Simulation summary

At the rSCAN level, Hf2SnGeO8 [Cmm2, orthorhombic] shows a formation enthalpy of -2.8 eV atom⁻¹.
At the DFT (PBEsol) level, indium gallium phosphide (In5GaP6) [P-4m2, tetragonal] shows an electron band mass of 0.06 m₀.
According to DFT (PBEsol), Sr2HfSnO6 [P4/mmm] (remark: doubtful) has a directional harmonic mean hole mass ⟨1/m_h*⟩⁻¹ of 1.321 m₀.
According to MACE-MPA-0 (machine-learned potential), the Fe-Pt-Co compound Fe2PtCo [Pmmm, orthorhombic] (remark: without LO-TO splitting) has a highest-frequency Γ mode without LO–TO splitting of 218 cm⁻¹.
According to DFT (PBE), lanthanum disilicate [Fd-3m, cubic] (uniaxially strained by -2.4% along [001]) (remark: without LO-TO splitting) has a highest-frequency Γ mode without LO–TO splitting of 654 cm⁻¹.
At the SevenNet-0 (machine-learned potential) level, strontium ruthenium tin oxide (Sr2RuSnO6) [P4/mmm, tetragonal] shows a volume of 13 A^3/atom.
According to DFT (PBE), Ti3VO8 [Immm] (-1% uniaxial strain along [010]) has a net magnetic moment μ of 0.1 μB per atom.
According to DFT (PBEsol), platinum silicide [P6_3mc, hexagonal] has a theoretical density of 9.795 g/cm3, an average nearest-neighbor distance of 2.321 Å, an a-axis length of 3.553 Å, a c-axis length of 6.921 Å and a minimum nearest-neighbour distance for Pt of 2.321 Å. Measurements on PtSi (MnP type, Pnma) find a density of 12.4 g/cm³.
According to DFT-LDA, Al2AsSb [P-4m2, tetragonal] has a softest optical mode frequency at q = 0 (negative if unstable) of 59.28 cm⁻¹.
According to rVV10, ReSTe [R3m, rhombohedral] has a volume of 22 A^3/atom. As measured, ReSTe (F-43m) has a volume of 21.19 Å³/atom (diffraction).
At the DFT (PBEsol) level, SnSi5C6 [P3m1, trigonal] (uniaxially strained by +1.5% along [0001]) shows an a-axis length of 3.155 Å, a c-axis length of 15.81 Å, a theoretical density of 4.036 g/cm3, an average nearest-neighbor distance of 1.914 Å, a shortest Si nearest-neighbour distance of 1.859 Å and a longest Si–X distance (X = first-shell neighbor) of 1.930 Å.
At the DFT (PBE) level, tin lead silicide (Sn2Pb3Si3) [Pm, monoclinic] shows an a-axis length of 7.630 Å, a cell length b of 3.978 Å, a c-axis length of 8.391 Å, a theoretical density of 6.151 g/cm3, an average nearest-neighbor distance of 2.599 Å and a β angle of the conventional unit cell of 90.14 °.
At the LDA (VWN)+SOC level, AlB2-type hafnium diboride [P6/mmm, hexagonal] ((0001)-plane biaxial strain: +1.6%) shows a mean density of states in a window of roughly ±0.2 eV centred on E_F of 0.106 states/eV per atom.
According to DFT (PBEsol), a two-dimensional crystal of InSbSTe2 (remark: doubtful) has an ionization potential (IP) of 5.7 eV.
According to Stillinger-Weber (force field), Cd3Se2Te [P3m1, trigonal] has a volume of 30 A^3/atom.
According to r2SCAN+D3(BJ)-ATM, mercuric oxide [P3_221, trigonal] (+1.5% [1-100] uniaxial strain, lateral dimensions fixed) has a static k value of 10. Experimentally, unstrained HgO (Pnma) has a static permittivity of 9.4 (298 K, yellow form, at 100 kHz).
At the DFT (PBE) level, palladium titanium germanide (PdTiGe) [P4/nmm, tetragonal] shows a formation enthalpy of -0.4 eV atom⁻¹.
At the DFT-LDA level, GeSiO4 [Immm, orthorhombic] (remark: doubtful: it includes the strain energy of another functional's geometry) shows a formation enthalpy of -2.5 eV atom⁻¹.
At the DFT (PBE) level, Hf2ZrSiO8 [Pmm2, orthorhombic] shows a theoretical density of 7.672 g/cm3, an average nearest-neighbor distance of 1.983 Å, an a-axis length of 3.479 Å, a cell length b of 3.502 Å, a c-axis length of 10.74 Å and an average distance from the Si site to its 4 nearest neighbors of 1.910 Å.
According to DFT (PBE), Sn2SiGe3 [P3m1, trigonal] (remark: doubtful) has a mean density of states in a window of roughly ±0.2 eV centred on E_F of 0.043 states/eV per atom.
At the DFT (PBE) level, NaLiBa2As2 [P-62m] shows a directional harmonic mean hole mass ⟨1/m_h*⟩⁻¹ of 0.259 m₀.
According to DFT (PBE), tungsten dinitride [P6_3/mmc, hexagonal] (uniaxially strained by +1.2% along [0001]) has a volume of 10 A^3/atom. In experiments on unstrained WN2 (R-3m), the volume is 13.18 Å³/atom (diffraction).
At the PBE+D3(BJ) level, TaMoS2Se2 [P3m1, trigonal] shows a volume of 19 A^3/atom.
According to RPBE, Al2PSb [R3m] (remark: doubtful: it includes the strain energy of another functional's geometry) has a formation enthalpy of -0.3 eV atom⁻¹.